compound & space group & case & measured & functional & remark & energy of formation [eV/atom] \\
\hline
tetragonal ruthenium sesquisilicide & - & - & - & DFT-r2SCAN & - & -0.59 \\
tetragonal Ge2 Pd2 Y1 & #139 & - & - & DFT-PBEsol & - & -0.86 \\
monoclinic As2 Ga2 In3 Sb3 & #5 & - & - & SevenNet-l3i5+D3(BJ) (machine-learned potential) & - & -0.13 \\
tetragonal Ge2 Y3 & #127 & - & - & r²SCAN+SOC & doubtful: it includes the strain energy of another functional's geometry & -0.91 \\
HgZn3Se2Te2 & R3m & - & - & MACE-MPA-0 (machine-learned potential) & - & -0.46 \\
HfZr3Mo4Si4 & Pm & - & - & r²SCAN+SOC & doubtful: it includes the strain energy of another functional's geometry & -0.76 \\
tetragonal Cr8 V1 & #139 & - & - & DFT-HSE06 & doubtful: it includes the strain energy of another functional's geometry & 0.87 \\
trigonal Ba1 Nb4 O15 Sr4 & #156 & - & - & DFT-PBEsol & - & -3.06 \\
tetragonal Ga1 Pd9 Sn2 & #123 & - & - & DFT-PBEsol & - & -0.52 \\
CsScHgF6 & P312 & - & - & SevenNet-0+D3(BJ) (machine-learned potential) & - & -2.87 \\
PdSnSe4 & P2/m & sheet, 1 layer & - & HSE06+D3(BJ) & doubtful: it includes the strain energy of another functional's geometry & -0.21 \\
monoclinic Bi1 O3 Sc1 & #14 & - & - & TM & doubtful: it includes the strain energy of another functional's geometry & -2.44 \\
cubic potassium hexafluorogermanate & - & - & K2GeF6 (P-3m1): formation enthalpy -2603 kJ/mol (at 298 K, by solution calorimetry) & PBEsol+D3(BJ) & doubtful: it includes the strain energy of another functional's geometry & -2.81 \\
monoclinic IrP$_{2}$ (iridium diphosphide) & #14 & - & - & DFT (LDA) & doubtful: it includes the strain energy of another functional's geometry & -0.80 \\
V2Sn2S5Se3 & Cm & - & - & rVV10 & - & -0.57 \\
tetragonal Ce1 Co2 Ge2 & #139 & - & - & SevenNet-0 (machine-learned potential) & - & -0.62 \\
MgCoGa2 & P21/c & - & - & SevenNet-l3i5 (machine-learned potential) & - & -0.29 \\
vacancy-ordered double perovskite rubidium hexachlorozirconate & - & - & - & DFT-r2SCAN & - & -2.27 \\
hexagonal Co2 In1 Ni2 Sb1 & #187 & - & - & DFT-r2SCAN & not the ground state; doubtful & 0.06 \\
Fe4NiAl5 & P4/mmm & - & - & DFT-HSE06 & doubtful: it includes the strain energy of another functional's geometry & -0.09 \\
orthorhombic Pt1 Rh2 V1 & #40 & - & - & DFT-PBEsol & - & -0.46 \\
orthorhombic O3 Sn2 Zn1 & #31 & - & - & DFT-r2SCAN & - & -1.31 \\
rhombohedral Bi2 Pb1 S4 & #166 & - & - & rVV10 & - & -0.55 \\
orthorhombic Mo4 Nb5 Ta1 W4 & #38 & - & - & PET-MAD-S 1.6 (machine-learned potential) & - & -0.04 \\
monoclinic Al1 K1 S2 & #15 & - & - & RPA@r²SCAN & - & -1.61 \\
tetragonal Au1 Zr1 & #123 & - & - & DFT-r2SCAN & - & -0.53 \\
rhombohedral Ba1 Rh2 Zn1 & #166 & - & - & DFT (LDA) & doubtful: it includes the strain energy of another functional's geometry & -0.24 \\
monoclinic Al1 Mo12 Ti1 & #10 & - & - & MACE-MPA-0 (machine-learned potential) & - & -0.09 \\
monoclinic Al4 Mg2 Sr3 & #12 & - & - & vdW-DF3-opt1 & doubtful: it includes the strain energy of another functional's geometry & -0.20 \\
rhombohedral Mo2 O11 Ta1 V1 & #160 & free-standing 2D crystal, 1 layer thick & - & r²SCAN+D3(BJ) & - & -2.32 \\
monoclinic Al2 Co4 Ge1 Si3 & #8 & - & - & DFT-r2SCAN & - & -0.40 \\
monoclinic Al1 As2 Ga1 In4 P4 & #8 & - & - & DFT-r2SCAN & - & -0.42 \\